Calculated properties

HfAuBiTe<sub>4</sub> (#9) was studied in r²SCAN+rVV10, where its V/N equals 32.0 A^3/atom. LaAg3SnO5 (I4/mmm) was studied in r²SCAN+rVV10, where its V/N equals 15.6 A^3/atom. Within r²SCAN+U, FeZrO4 (P21/c) is found to have a V/N of 11.3 A^3/atom. La2MnIrN4 (C2/c) was studied in r²SCAN, where its V/N equals 14.4 A^3/atom. TaTiN<sub>3</sub> (#54) was studied in r²SCAN, where its V/N equals 11.1 A^3/atom. HfFeGa (P-62m) was studied in r²SCAN, where its V/N equals 16.1 A^3/atom. BaIn2Ge2As2 (R-3m) was studied in r²SCAN+rVV10, where its V/N equals 27.8 A^3/atom. Within r²SCAN, MoIn<sub>2</sub>O<sub>6</sub> (#15) is found to have a V/N of 12.1 A^3/atom. molybdenum pentoxide (#12) was studied in r²SCAN+U, where its V/N equals 17.6 A^3/atom. RuCrO₅ (C2/c) was studied in r²SCAN+rVV10, where its V/N equals 12.4 A^3/atom. In the lab, ZnSiO3 (C2/c) shows a volume of 11.05 Å³/atom (diffraction). Within HSE, ilmenite-type zinc metasilicate is found to have a V/N of 9.0 A^3/atom. Ga<sub>5</sub>ScAs (#7) was studied in r²SCAN, where its V/N equals 19.8 A^3/atom. Within r²SCAN, Na7VO6 (P42/nnm) is found to have a V/N of 15.6 A^3/atom. Mg3W5Ag2 (P4/nmm) was studied in r²SCAN, where its V/N equals 17.4 A^3/atom. Within r²SCAN+rVV10, Ga2RuO7 (P1) is found to have a V/N of 11.2 A^3/atom. Re<sub>9</sub>Ge (#38) was studied in r²SCAN, where its V/N equals 14.6 A^3/atom. CoLa<sub>2</sub>Sb<sub>4</sub> (#115) was studied in r²SCAN, where its V/N equals 28.1 A^3/atom. Within r²SCAN, Nb<sub>2</sub>Sr<sub>3</sub>CS<sub>4</sub> (#6) is found to have a V/N of 22.5 A^3/atom. Within r²SCAN+U, Ni3VO5 (P-1) is found to have a V/N of 9.9 A^3/atom. Measurements on CuBi2KS4 (Cmc21) find a volume of 24.71 Å³/atom (diffraction). Within r²SCANh, CuBi<sub>2</sub>KS<sub>4</sub> (#36) is found to have a V/N of 25.0 A^3/atom. Within r²SCAN+rVV10, Cu3Nb2N3S (P1) is found to have a V/N of 11.9 A^3/atom. Ru<sub>2</sub>CuOI<sub>6</sub> (#71) was studied in r²SCAN+rVV10, where its V/N equals 31.2 A^3/atom. Within r²SCAN, AgPtAuO2 (C2/m) is found to have a V/N of 14.2 A^3/atom. WScP<sub>2</sub> (#143) was studied in r²SCAN+rVV10, where its V/N equals 17.0 A^3/atom. Within r²SCAN, Cs<sub>3</sub>TeO<sub>4</sub>I (#156) is found to have a V/N of 34.3 A^3/atom. RuCr<sub>6</sub> (#69) was studied in r²SCAN, where its V/N equals 13.2 A^3/atom. KGdYCl4 (P1) was studied in r²SCAN, where its V/N equals 26.7 A^3/atom. Within r²SCAN+rVV10, Ag<sub>2</sub>Cu<sub>2</sub>O<sub>5</sub>Se (#127) is found to have a V/N of 11.6 A^3/atom. Within r²SCAN, Lu3InO (Pm-3m) is found to have a V/N of 19.9 A^3/atom. BaCo2NbN3 (I4/mmm) was studied in r²SCAN, where its V/N equals 14.0 A^3/atom. BiAl₂Rh₂ (P-3m1) was studied in r²SCAN+rVV10, where its V/N equals 17.6 A^3/atom. Within r²SCAN, Cr₂SmSi₂ (P4/nmm) is found to have a V/N of 18.2 A^3/atom.